First-principles data

## YP<sub>12</sub>I<sub>3</sub> (P-1, #2)
r2SCAN+rVV10 results
electron mass in the lightest direction: 0.17 mₑ
electron mass in the heaviest direction: 1.24 mₑ
density-of-states mass of the electrons: 0.44 mₑ
electrons' distance to the next band at their edge: 0.20 eV
electrons' least distance to the next band, among the states near their edge: 0.10 eV
distance from the electrons' edge to the other spin's: 0.00 eV

## SrInGa (Pnma, #62)
r2SCAN results
density: 5.65 g/cm³
energy above competing phases: 53 meV/atom
cohesive energy: 2.90 eV/atom
states at Fermi level: 0.21 per eV per atom

## CaLu<sub>2</sub>H<sub>4</sub>O<sub>2</sub> (Imm2, #44)
HSE06 results
calculated least direct gap: 3.59 eV

## LaRh2Si (Cmcm)
r2SCAN results
density: 8.22 g/cm³
energy above competing phases: -30 meV/atom
cohesive energy: 5.94 eV/atom
states at Fermi level: 0.40 per eV per atom

## MgScS<sub>2</sub> (R-3m, #166)
r2SCAN results
density: 3.12 g/cm³
energy above competing phases: 90 meV/atom
states at Fermi level: 0.42 per eV per atom

## NaZr<sub>2</sub>N<sub>3</sub> (Immm, #71)
PBEsol, of the electrons alone, at long wavelengths results
refractive index: 3.193
birefringence: 0.460

## InBr (Cmcm)
the Wannier-Mott model (on r2SCAN's masses and permittivity) results
binding energy of the exciton by the Wannier-Mott model: 0.043 eV
radius of the exciton by the Wannier-Mott model: 24.8 Å

## Nb<sub>7</sub>B<sub>4</sub>C<sub>4</sub> (Immm, #71)
r2SCAN+rVV10 results
volume: 11 Å³/atom
measured: volume 10.91 Å³/atom (diffraction)